crystal, symmetry, theory, remark, formation energy per atom [eV/atom], expt.
ZrTiO4, P-4m2, PBEsol, -, -3.20, "ZrTiO4 (alloy, Pbcn): formation enthalpy = -2024 kJ/mol, or -3.497 eV/atom (298 K, oxide-melt solution calorimetry)"
Bi2O5, Cmmm, PBE, doubtful: it includes the strain energy of another functional's geometry, -0.52, -
Al3NPAs, P3m1, MACE-MPA-0 (machine-learned potential), -, -0.57, -
Mn2GaAl2Si, P4mm, PBEsol, doubtful: it includes the strain energy of another functional's geometry, -0.24, -
Mn6AgNi, P4/mmm, PBEsol, doubtful, 0.26, -
SrPbO3, Pm-3m, r2SCAN, doubtful: it includes the strain energy of another functional's geometry, -1.84, "SrPbO3 (Pnma): formation enthalpy = -949.4 kJ/mol (powder, 298.15 K, isoperibol solution calorimetry in 6M HCl)"
SnPbZr2O6, Pmm2, r2SCAN, -, -2.66, -
ordered Sc0.5Al0.5N, C2, PET-OMAD-S (machine-learned potential), -, -1.64, -
YSi2TaO8, I-4m2, PBE, doubtful: it includes the strain energy of another functional's geometry, -2.88, -
In5Al2As5Sb2, R3m, rev-vdW-DF2, doubtful: it includes the strain energy of another functional's geometry, -0.20, -
SnO, P63mc, SevenNet-0 (machine-learned potential), doubtful: it includes the strain energy of another functional's geometry, -0.91, SnO (P4/nmm): formation enthalpy = -280.7 kJ/mol (298 K)
YPt2Si2, P4/nmm, PBEsol, doubtful: it includes the strain energy of another functional's geometry, -1.13, -
NbAl, Cmmm, PET-OMAD-S (machine-learned potential), -, -0.27, -
WSiC2, P3m1, PBEsol, -, 0.24, -
SnSi4C5, I-4m2, r2SCAN, -, -0.07, -
V2MoRu3Si3, Amm2, r2SCAN+rVV10, doubtful: it includes the strain energy of another functional's geometry, -0.45, -